First-principles data

DFT-r2SCAN run on In₅P₃As₂ (I4̄m2, No. 119) finished: θD^el = 278.9 K
DFT-PBE run on CsCl-type CoFe finished: θD^el = 488.1 K
DFT-PBEsol run on PbCaSe₂ (R3̄m, No. 166) finished: θD^el = 242.6 K
DFT (LDA) run on δ′-niobium nitride (P6₃/mmc, No. 194) finished: θD^el = 766.4 K [expt.: NbN (hexagonal epsilon-NbN, P63/mmc): Debye temperature = 738 K (ceramic, 300 K, from elastic constants, ultrasonic interferometry)]
optB88-vdW run on HgZnS₂ (P3m1, No. 156) finished: θD^el = 217.0 K
DFT-PBEsol run on Th₂PO₂I (P4mm, No. 99) finished: θD^el = 264.8 K
MACE-MPA-0 (machine-learned potential) run on AlMg (P6̄m2, No. 187) finished: θD^el = 373.4 K
DFT-PBE run on In₄P₃Sb (Amm2, No. 38) finished: θD^el = 252.7 K
PET-MAD-S 1.6 (machine-learned potential) run on Ga3P2As (Imm2) finished: θD^el = 379.9 K
DFT-PBEsol run on AlGaP₂ (P3m1, No. 156) finished: θD^el = 466.2 K
PET-OMAD-S (machine-learned potential) run on AlGa₂InSb₄ (Pmm2, No. 25) finished: θD^el = 228.1 K
DFT-r2SCAN run on SnCo (Pm3̄m, No. 221) finished: θD^el = 173.7 K
MACE-MPA-0 (machine-learned potential) run on Cd3MnSe4 (Pmm2) finished: θD^el = 174.7 K
DFT-r2SCAN run on ZnCdAs₄ (F222, No. 22) finished: θD^el = 252.3 K
DFT-PBEsol run on EuGe2-type barium disilicide finished: θD^el = 335.4 K [expt.: BaSi2 (Pnma): Debye temperature = 260 K]
DFT-PBEsol run on Ga₂In₂AsSb₃ (Cm, No. 8) finished: θD^el = 229.1 K
MACE-MPA-0 (machine-learned potential) run on In₃PAsSb (Imm2, No. 44) finished: θD^el = 212.3 K
DFT-r2SCAN run on InAl2As2Sb (P3m1) finished: θD^el = 299.8 K
PET-OMat-S (machine-learned potential) run on Al4P3As (Cm) finished: θD^el = 488.7 K
DFT-PBEsol run on Pd₂Ru₃Ge₂Si₃ (Cmmm, No. 65) finished: θD^el = 366.1 K
DFT-r2SCAN run on Si₃Sn (P4̄m2, No. 115) finished: θD^el = 437.8 K
GFN1-xTB (tight binding) run on SiGe (Imm2, No. 44) finished: θD^el = 381.6 K
LDA+U run on perovskite rubidium manganese fluoride finished: θD^el = 370.8 K [expt.: Debye temperature = 376.7 K (cubic perovskite, 300 K, from elastic constants, from Hill-average sound velocities, ultrasonic pulse)]
DFT-r2SCAN run on marcasite-type iron diselenide finished: θD^el = 485.5 K [expt.: Debye temperature = 366 K (calorimetric, near 0 K, from T^3 law)]
DFT-r2SCAN run on nickel finished: θD^el = 519.5 K [expt.: Debye temperature = 450 K (fcc)]
PET-OMat-S (machine-learned potential) run on SnGe (P6₃/mmc, No. 194) finished: θD^el = 153.3 K
DFT-PBEsol run on ZnCd₂MgTe₄ (P3m1, No. 156) finished: θD^el = 172.4 K
AM05 run on SnFeRu₂ (Fm3̄m, No. 225) finished: θD^el = 411.9 K
DFT-PBE run on SnSiC₂ (I4̄2d, No. 122) finished: θD^el = 673.7 K
DFT-PBE run on TiHfN₂ (P4/mmm, No. 123) finished: θD^el = 620.8 K
DFT (LDA) run on GeSi₃ (R3̄m, No. 166) finished: θD^el = 524.1 K
DFT-PBEsol run on SiSn (Pmma, No. 51) finished: θD^el = 299.1 K